1. IrCo3 (Pm-3m): PBEsol (remark: doubtful) net magnetic moment μ 1.3 μB/atom
2. LaMnPS (P4/nmm), 12 GPa: PBEsol net magnetic moment μ 0.4 μB/atom
3. WVS3Se (P3m1): rVV10 net magnetic moment μ 0.1 μB/atom
4. Hf2WVO8 (C2/m): PBE net magnetic moment μ 0.2 μB/atom
5. TiCo3Al2 (P-3m1): PBEsol net magnetic moment μ 0.2 μB/atom
6. CoFe (R-3m): PBEsol net magnetic moment μ 2.0 μB/atom; vs expt.: Fe0.5Co0.5 (Pm-3m): saturation moment per atom 2.42 μB (magnetization)
7. RbFeHfF7 (Cmcm): r²SCAN net magnetic moment μ 0.4 μB/atom
8. NaLiMn2O4 (Pmm2): PBE net magnetic moment μ 1.0 μB/atom
9. CrI2 (P21), +3% biaxial strain in the (010) plane: r²SCAN+D3(BJ) net magnetic moment μ 0.0 μB/atom
10. Fe3Co2Ni (P4/mmm), +1% biaxial strain in (100), no Poisson relaxation: PBE net magnetic moment μ 2.1 μB/atom
11. HgBa2Ca2Mn3O8 (P4/mmm), in the HgBa2Ca2Cu3O8 lattice: LDA net magnetic moment μ 0.6 μB/atom
12. VSn2S6, isolated sheet, under an in-plane biaxial strain of -1%: PBEsol (remark: doubtful) net magnetic moment μ 0.1 μB/atom
13. Hf2TiVN4 (P2/m), -2.4% biaxial strain in (001), no Poisson relaxation: PBE net magnetic moment μ 0.0 μB/atom
14. Mn3SnN (Pm-3m): HSE06 net magnetic moment μ 2.0 μB/atom; vs expt.: Mn3SnN (perovskite, Pm-3m): saturation moment per atom 0.396 μB (ferromagnetic, per Mn atom)
15. L11 NiCu (R-3m), 1.5 GPa: r²SCAN+rVV10 (remark: doubtful) net magnetic moment μ 0.1 μB/atom
16. KFe2As2 (I4/mmm): PBEsol net magnetic moment μ 0.3 μB/atom
17. cobalt monoaluminide (P-3m1): PBE net magnetic moment μ 0.0 μB/atom
18. CaFe2B2O7 (R-3c): PBE+U net magnetic moment μ 0.0 μB/atom
19. MnTaF6 (P4_2/mcm): r²SCAN net magnetic moment μ 0.5 μB/atom
20. CsK2MnF5 (P4/mbm): r²SCAN net magnetic moment μ 0.6 μB/atom
21. MnSiCO (Cm), (001) biaxial strain, ε = +1.5%: revTPSS net magnetic moment μ 0.0 μB/atom
22. PbRuO4 (Cmmm), 12 GPa: PBEsol net magnetic moment μ 0.0 μB/atom
23. thiospinel zinc thiochromite, AFM, alternating (001) planes: TASK net magnetic moment μ 0.0 μB/atom; vs expt.: ZnCr2S4 (Fd-3m): saturation moment per atom 0.8571 μB (single crystal, in a saturating field, 1.5 K, pulsed-field magnetisation)
24. SnReSe4 (P3m1), on the lattice of SnReS4: rev-vdW-DF2 net magnetic moment μ 0.1 μB/atom